Simulation summary

crystal & symmetry & system & theory & remark & result & experimental value \\
\hline
Cu$_3$Pd$_2$ & R$\bar{3}$m, rhombohedral & - & EAM (force field) & - & elastic stiffness c44 33.71 GPa & - \\
In4P3N & P-43m & - & LDA & - & theoretical electronic band gap 0.0 eV & - \\
ordered PbS$_{0.5}$Se$_{0.5}$(11$\bar{2}$0) surface & R$\bar{3}$m, rhombohedral & t$_{film}$ = 4.2 Å & LAK & - & E$_{vac}$ − E$_{VBM}$ 4.9 eV & - \\
D019 trititanium aluminide(0001) surface & - & t$_{film}$ = 4.6 Å & GGA-PBEsol & - & surface energy σ 2.1 J m⁻² & - \\
calcium sulfate(110) surface & F$\bar{4}$3m, cubic & t$_{film}$ = 6.0 Å & PBE0@PBE & - & E$_{vac}$ − E$_{VBM}$ 9.2 eV & - \\
Cd$_2$S$_4$SeZn$_3$ & R3m, rhombohedral & substitutional arsenic on the sulfur site ($\mathrm{As_{S}}$) (site 1 of 4), 25% As-doped & GGA-PBE & doubtful & total spin magnetic moment of the cell 0.184 Bohr magnetons; maximum local spin moment 0.154 Bohr magnetons & - \\
MnPtSb & F-43m & neutral Sb-on-Mn antisite, 24-atom cell, from the pure elements & r²SCAN & doubtful: it includes the strain energy of another functional's geometry & ΔE$_f$ 1.4 eV & - \\
chalcopyrite copper indium telluride(110) surface & - & t$_{film}$ = 4.3 Å & GGA-PBE & doubtful: it includes the strain energy of another functional's geometry & surface energy σ 0.2 J m⁻² & - \\
Al$_2$AsGaN$_2$(100) surface & P2$_1$, monoclinic & t$_{film}$ = 10.3 Å & GGA-PBE & - & surface energy σ 0.8 J m⁻² & - \\
PtNiGe2 & Pmn21 & (100) surface, 3.6 Å film & WC & - & mean density of states in a window of roughly ±0.2 eV centred on E$_F$ 0.443 states/eV per atom & - \\
TiSi2 & - & (001) film, about 7 Å thick & GGA-PBEsol & - & vacuum work function 4.5 eV & - \\
NdAu2Si2 & I4/mmm & (100) surface, 4.3 Å film & r²SCAN & not the ground state & mean density of states in a window of roughly ±0.2 eV centred on E$_F$ 0.797 states/eV per atom; DOS spin polarization near E$_F$ 53.94 %; maximum local spin moment 3.016 Bohr magnetons & - \\
AlAs$_5$Ga$_2$In$_2$(100) surface & Imm2, orthorhombic & t$_{film}$ = 4.1 Å & GGA-PBE & - & E$_{vac}$ − E$_{VBM}$ 5.0 eV & - \\
BiSn & - & thin (100)-oriented layer, thickness ~9 Å, Pb replacing the outermost Sn atoms & GGA-PBE & - & vacuum work function 4.0 eV & - \\
HTaV(010) surface & Cm, monoclinic & t$_{film}$ = 4.8 Å & PET-OMat-S (machine-learned potential) & - & surface energy σ 2.3 J m⁻² & - \\
AlGaNP & P3m1 & - & r2SCANh & - & theoretical electronic band gap 0.0 eV & - \\
TiHfCN & P4/mmm & (110) surface, 6.7 Å film & GGA-PBEsol & - & mean NN distance 2.142 Å; geometric slab thickness excluding atomic radii 4.548 Å; separation of the closest pair of atoms 2.021 Å & - \\
LiFeP & P4/nmm & - & GGA-PBE & - & cell length a 3.691 Å; unit-cell edge length c 5.860 Å & a = 3.694, c = 6.045 Å (tetragonal Cu2Sb type, powder X-ray diffraction) \\
Co$_3$Ru & Pm$\bar{3}$m, cubic & - & PET-OMat-S (machine-learned potential) & - & transverse sound velocity v$_t$ of the polycrystalline aggregate 3.265 km s⁻¹; θ$_D$^el 472.2 K & - \\
MoSSe & P-3m1 & sheet, 1 layer & MS2 & - & theoretical minimum direct band gap 1.702 eV & - \\
PbTh(11$\bar{2}$0) surface & R$\bar{3}$m, rhombohedral & t$_{film}$ = 5.2 Å & r²SCAN & - & surface energy σ 0.9 J m⁻² & - \\
Ge$_3$N$_4$O$_2$Si & P1, triclinic & - & LDA & doubtful & hole effective mass m$_h$* harmonically averaged over directions 2.008 m0 & - \\
AgAl$_2$Co(110) surface & P4/mmm, tetragonal & t$_{film}$ = 8.1 Å & LDA & doubtful: it includes the strain energy of another functional's geometry & surface energy σ 1.7 J m⁻² & - \\
CdPbSSe & R3m, rhombohedral & neutral vacancy on the lead sublattice ($\mathrm{V_{Pb}}$), 28-atom host supercell & optB88-vdW & doubtful & total spin magnetic moment of the cell 0.378 Bohr magnetons; maximum local spin moment 0.038 Bohr magnetons & - \\